PbSi2C3 (space group P6_3mc)
functional: PET-OMat-S (machine-learned potential)
arithmetic mean of the Voigt and Reuss shear moduli: 107.9 GPa
Young's modulus (Voigt–Reuss–Hill average): 261.4 GPa
elastic constant C11: 302.6 GPa
elastic constant C12: 76.34 GPa
elastic constant C13: 55.71 GPa
elastic constant C33: 381.6 GPa

LiCoPtO4 (space group Imma)
functional: PBE+U
cell length a: 5.741 Å
cell parameter along the b axis: 6.133 Å
c-axis lattice parameter: 8.396 Å

GaAl2As3 (space group P3m1), +0.5% (0001) biaxial strain
functional: HSE06@PBE
theoretical electronic band gap: 1.78 eV

CdMg2ZnS3Se (space group Cm), -2.4% biaxial strain in the (001) plane
functional: PBEsol
m_h* (harmonic average over directions): 0.458 m₀
energy relative to the unstrained structure: 5.197 meV atom⁻¹
mean in-plane stress σ_∥ (positive = tensile): -1.472 GPa

SnS2, free-standing 2D crystal
functional: HSE06
theoretical electronic band gap: 2.45 eV

pyrite-type MgTe2 (space group Pa-3), -0.75% biaxial strain in the (111) plane
functional: LDA
energy relative to the unstrained structure: 0.853 meV atom⁻¹
mean in-plane stress σ_∥ (positive = tensile): -0.662 GPa

fct FePt, -1% (001) biaxial strain
functional: LDA
cell length a: 2.633 Å
c-axis lattice parameter: 3.728 Å
crystallographic density D_x: 16.12 g/cm3
average nearest-neighbor distance ⟨d_NN⟩: 2.633 Å
smallest first-neighbour distance of iron: 2.633 Å
longest Fe–neighbour distance in the first coordination sphere: 2.635 Å
experiment: unstrained FePt (ordered FePt, P4/mmm): a = 2.719, c = 3.722 Å (small tetragonal cell); unstrained FePt (tetraferroplatinum, P4/mmm): density = 15.07 g/cm³

RuMo4 (space group I4/mmm), pressurized to 1.5 GPa
functional: PBEsol
theoretical electronic band gap: 0.00 eV

Ga2AlN3 (space group P3m1)
functional: PBEsol
volume: 11.1 Å3/atom

θ-Al2O3 (space group C2/m), uniaxial strain ∥ [010]: +0.5%
functional: PBE
theoretical electronic band gap: 4.44 eV
experiment: unstrained Al2O3 (θ, C2/m): band gap = 7.4 eV

Co3Te4 (space group Fd-3m), +2% (001) biaxial strain
functional: r2SCAN
DOS within ~0.4 eV of E_F: 0.605 states/eV per atom
spin polarisation near the Fermi level: -33.21 %
maximum local spin moment: 1.497 μB

CdSnO3 (space group C2/m)
functional: PBE0@PBE
theoretical electronic band gap: 2.53 eV
experiment: CdSnO3 (perovskite): band gap = 3.0 eV

NbTiSi2 (space group Cmmm)
functional: vdW-DF-cx
enthalpy of formation: -0.48 eV atom⁻¹

NiFe (space group C2/m)
functional: PBEsol
DOS within ~0.2 eV of E_F: 0.875 states/eV per atom
average v_F: 3.021 10⁵ m/s
spin polarisation near the Fermi level: -60.89 %
maximum local spin moment: 2.602 μB
experiment: NiFe (alloy, Fm-3m): ordered moment = 2.6 μB (for Fe, neutron diffuse scattering)

rhombohedral Al4C3 (space group R-3m), +4.5% biaxial strain in (0001), no Poisson relaxation
functional: HSE06
theoretical electronic band gap: 2.03 eV
experiment: unstrained Al4C3 (R-3m): band gap = 3.0 eV (approximate value)

CsLiTa2O6 (space group Pmm2)
functional: HSE06@PBE
theoretical electronic band gap: 4.70 eV

Cd7Se2Te5 (space group R3m)
functional: PET-OMat-S (machine-learned potential)
arithmetic mean of the Voigt and Reuss shear moduli: 13.82 GPa
Young's modulus (Voigt–Reuss–Hill average): 36.82 GPa
elastic constant C11: 58.63 GPa
elastic constant C12: 26.96 GPa
elastic constant C13: 23.56 GPa
elastic constant C33: 63.85 GPa

Ba2ZrTiO6 (space group P4/mmm), shear strain of +2.25% between the [001] and [100] directions
functional: PBE
theoretical E_g^dir: 2.355 eV

PbCl2 (space group P42/mnm)
functional: PBE
remark: without LO-TO splitting
highest Γ-point phonon frequency: 224 cm-1

BeCd2Se2Te (space group P3m1)
functional: PBEsol
electron effective mass m*: 0.10 m₀

BaSrZr2O6 (space group Fm-3m), -1.6% (001) biaxial strain
functional: rigid-ion Morse (force field)
volume: 14.2 Å3/atom

AgCuIn4 (space group I422), uniaxial strain ∥ [001]: +2%
functional: r²SCAN+D3(BJ)
DOS within ~0.2 eV of E_F: 0.373 states/eV per atom
σ_uniaxial (tensile > 0): 0.701 GPa

Ga2AlBAs4 (space group Pm)
functional: PBE
crystallographic density D_x: 4.709 g/cm3
average nearest-neighbor distance ⟨d_NN⟩: 2.294 Å
cell length a: 6.427 Å
cell parameter along the b axis: 3.872 Å
c-axis lattice parameter: 6.759 Å
lattice angle β of the conventional cell: 90.15 degrees

Chevrel phase Mo6CaS8, +1.6% strain along the [0001] axis, no transverse cell relaxation
functional: PET-OMat-S (machine-learned potential)
energy relative to the unstrained structure: 2.622 meV atom⁻¹
σ_uniaxial (tensile > 0): 2.698 GPa